DFT results

PBE+D3(BJ) gives Mg4Cd2SSe2Te3 (Cm) a mean atomic volume of 30.0 Å³/atom.
SevenNet-0 (machine-learned potential) predicts that AuS (P6$_3$mc) has a mean atomic volume of 23.0 Å³/atom.
PET-OMAD-S (machine-learned potential) gives AlGa3PSb3 (Pm) a mean atomic volume of 26.4 Å³/atom.
PET-OMat-S+D3(BJ) (machine-learned potential) gives paraguanajuatite (Bi$_2$Se$_3$) a mean atomic volume of 28.3 Å³/atom. When it is measured, the volume is 28.38 Å³/atom (diffraction).
SevenNet-0 (machine-learned potential) gives ordered Al$_{1.25}$In$_{0.75}$O$_3$ (P1) a mean atomic volume of 9.8 Å³/atom.
LDA gives PbBr2 (Pnma) a mean atomic volume of 33.0 Å³/atom.
LDA predicts that InO$_3$W (Pm$\bar{3}$m) has a mean atomic volume of 12.2 Å³/atom.
PET-OMat-S (machine-learned potential) gives FeRbS$_2$ (C2/c) a mean atomic volume of 27.3 Å³/atom.
r2SCAN gives BGaNP (P3m1) a mean atomic volume of 11.8 Å³/atom.
PBE predicts that ordered AlP$_{0.5}$As$_{0.5}$ (R3m) has a mean atomic volume of 22.1 Å³/atom.
PET-OMat-S (machine-learned potential) predicts that CoGeNiSi (Pmn2$_1$) has a mean atomic volume of 12.7 Å³/atom.
PBE predicts that 9R-SZn has a mean atomic volume of 20.1 Å³/atom. Experimentally, SZn (4-layer polytype, P63mc) has a volume of 19.81 Å³/atom (diffraction).
r2SCAN predicts that LaLuO$_6$ScY (R3) has a mean atomic volume of 15.9 Å³/atom.
PET-MAD-S 1.6 (machine-learned potential) predicts that ordered Na$_{0.5}$Li$_{0.5}$InTe$_2$ (I422) has a mean atomic volume of 30.6 Å³/atom.
PBEsol gives Ag$_2$AlCu (Cm) a mean atomic volume of 14.9 Å³/atom.
r2SCAN predicts that N$_6$Sc$_5$Y (C2/m) has a mean atomic volume of 12.0 Å³/atom.
PBEsol gives α-GaN a mean atomic volume of 11.4 Å³/atom. Measurements on it find a volume of 11.52 Å³/atom (diffraction).
PET-OMAD-S (machine-learned potential) gives AgAu$_2$Sn (Cmcm) a mean atomic volume of 18.5 Å³/atom.
MACE-MPA-0 (machine-learned potential) gives Al$_2$BiNi$_{12}$Sb (Fmm2) a mean atomic volume of 12.3 Å³/atom.
r2SCAN+rVV10 predicts that ordered In$_{0.6}$Ga$_{0.4}$P (I$\bar{4}$m2) has a mean atomic volume of 23.2 Å³/atom.
PBEsol gives GeHf2O6 (C222) a mean atomic volume of 21.7 Å³/atom.
Stillinger-Weber (force field) predicts that S$_2$SeTe$_3$Zn$_6$ (P31m) has a mean atomic volume of 24.7 Å³/atom.
PBEsol predicts that AlO$_6$ScY$_2$ (R3) has a mean atomic volume of 11.4 Å³/atom.
PBE gives NbO$_4$Y (Cmmm) a mean atomic volume of 13.4 Å³/atom. Experimentally, NbO4Y (C2/c) has a volume of 12.22 Å³/atom (diffraction).
SevenNet-0 (machine-learned potential) predicts that C54 Si$_2$Ti has a mean atomic volume of 14.2 Å³/atom. In the lab, Si2Ti (Fddd) shows a volume of 14.14 Å³/atom (diffraction).
PET-MAD-S 1.6 (machine-learned potential) gives InN$_4$Sc$_2$Y (Pmm2) a mean atomic volume of 12.5 Å³/atom.
PBE gives LaAlGe (I41md) a mean atomic volume of 23.6 Å³/atom. Experimentally, LaAlGe (I41md) has a volume of 23.23 Å³/atom (diffraction).
SevenNet-0 (machine-learned potential) gives orthorhombic NaO4Cl (Cmcm) a mean atomic volume of 14.2 Å³/atom. Experiment gives it a volume of 13.58 Å³/atom (diffraction).
PBE+D3(BJ) predicts that Cl$_4$Hf (P2/c) has a mean atomic volume of 27.3 Å³/atom. Measurements on it find a volume of 27.35 Å³/atom (diffraction).
PET-MAD-S 1.6 (machine-learned potential) gives PdSSe (Pca2$_1$) (remark: doubtful: it relaxed to a cell whose proportions differ from the given one's by over 8%) a mean atomic volume of 21.1 Å³/atom.
MACE-MPA-0+D3(BJ) (machine-learned potential) predicts that ordered Mg$_{0.5}$Hg$_{0.5}$O (P3m1) has a mean atomic volume of 14.6 Å³/atom.
MACE-MPA-0 (machine-learned potential) gives CdCuSe$_2$ (R3m) a mean atomic volume of 25.2 Å³/atom.